Computed values

1. delafossite CoPtO2, (11-20) surface, 4.2 Å film: r²SCAN work function 4.72 eV
2. orthorhombic B3Sb2As (Imm2), (100) surface, 3.6 Å film: PBEsol surface energy 1.08 J/m2
3. rhombohedral ZnCdSSe (R3m): r2SCAN+D3(BJ) (remark: doubtful: it includes the strain energy of another functional's geometry) formation energy -0.80 eV/atom
4. monoclinic Sb2SeTe2 (Cm): MACE-MPA-0+D3(BJ) (machine-learned potential) volume 29.9 Å³/atom [measured: Sb2SeTe2 (R-3m): volume 30.32 Å³/atom (302 K, diffraction)]
5. tetragonal FeMn (P4/mmm), (110) surface, 8.6 Å film: LDA (remark: doubtful) surface energy 4.22 J/m2
6. FeSi-type AlPt, (001) surface, 12.2 Å film: r²SCAN mean distance to the nearest neighbour 2.547 Å, distance between the film's outermost nuclei 10.43 Å, shortest distance between two atoms 2.499 Å
7. rhombohedral Bi2Ag4Ca (R-3m), (10-10) surface, 7.0 Å film: PBE work function 3.90 eV
8. rhombohedral CdPbTe2 (R-3m), (11-20) surface, 11.2 Å film: PBEsol density of states within about 0.2 eV of the Fermi level 0.108 states/eV per atom
9. rutile HfO2 (P42/mnm), (100) surface, 12.1 Å film: HSE06@PBE ionization potential 8.94 eV
10. Hf2SnGeO8 (I-4m2): PBEsol (remark: doubtful) hole mass (harmonic mean over directions) 1.597 m_e
11. monoclinic SnGeSiN4 (P21/m): PET-OMat-S (machine-learned potential) volume 13.3 Å³/atom
12. hexagonal BN (P-6m2): GLLB-SC (remark: doubtful) hole mass (harmonic mean over directions) 1.523 m_e